Simulation summary

We ran PET-OMat-S (machine-learned potential) on CrPt6Cu [Fm-3m] (at 4 GPa) and found that its V/N is 14.5 Å³/atom.
We ran DFT (PBEsol) on Pt3CuNiAl3 [I4mm] (biaxially strained by +1% in the (100) plane) and found that its V/N is 14.0 Å³/atom.
When SrZrO3 [R-3c] is calculated with r2SCAN meta-GGA, the V/N is 14.0 Å³/atom. As measured, SrZrO3 (Pnma) has a volume of 13.79 Å³/atom (diffraction).
When Ge2ZrF8 [C2/m] (under uniaxial strain of +0.5% in the [010] direction) is calculated with r²SCAN+rVV10, the V/N is 14.9 Å³/atom.
When Sr3Mg3In2Ga [P-62m] is calculated with PET-OMAD-S (machine-learned potential), the V/N is 28.7 Å³/atom.
We ran r2SCAN meta-GGA on NbMnFe [Imma] and found that its V/N is 12.7 Å³/atom.
We ran DFT (PBEsol) on NaKMg2BiSb [Aem2] and found that its V/N is 30.2 Å³/atom.
We ran PET-OMAD-S+D3(BJ) (machine-learned potential) on K2Li2HfTe4 [C2/m] and found that its V/N is 27.0 Å³/atom.